When MgSc2O4 (Fd-3m) (temperature: 300, grain: 1000) is calculated with Boltzmann equation in r2SCAN, the mean lattice thermal conductivity at 300 K by the Boltzmann equation in r2SCAN is 23.01 W/(m K), the lattice thermal conductivity in its worst direction at 300 K by the Boltzmann equation in r2SCAN is 23.01 W/(m K), the ratio of the best direction's lattice thermal conductivity to the worst's at 300 K by the Boltzmann equation in r2SCAN is 1.00, the mean width of the phonons, as a share of their frequency, at 300 K by the Boltzmann equation in r2SCAN is 1.13 %, the share of the lattice thermal conductivity that is tunnelling between modes at 300 K by the Boltzmann equation in r2SCAN is 3.11 % and the mean lattice thermal conductivity in grains of 1000 nm at 300 K by the Boltzmann equation in r2SCAN is 18.95 W/(m K). We ran DFT (r2SCAN) on Ca3FeSb (Pm-3m) and found that its volume is 29.8 Å³/atom. We ran hybrid DFT (HSE06) on Zn2PdO3 (P-4m2) and found that its calculated band gap is 1.42 eV. We ran a learned potential, on a structure that the potential relaxed and DFT didn't on V2Ru2ZnGe4As4 (Cmce) and found that its volume by a learned potential, on a structure that it relaxed and DFT didn't is 16.49 Å³ per atom, its formation energy by a learned potential, on a structure that it relaxed and DFT didn't is 0.003 eV per atom and its energy above rivals by a learned potential, on a structure that it relaxed and DFT didn't is 400 meV per atom. We ran DFT (r2SCAN) on the (10-12) surface of TiMo2ZnC2 (P63/mmc) and found that its work function is 3.76 eV. When beta-GaAlO3 is calculated with DD-r2SCANH with spin-orbit coupling, the excess of the least direct gap over the band gap by DD-r2SCANH is 0.05 eV. We ran r2SCAN+rVV10 on BiTeI (F-43m) and found that its bulk modulus is 17 GPa. Experimentally, BiTeI (P3m1) has a bulk modulus of 20.5 GPa (third-order Birch-Murnaghan fit). When Ba8Hf3Zr5O24 (Pm-3m) is calculated with DFT (r2SCAN), the formation energy is -3.63 eV/atom.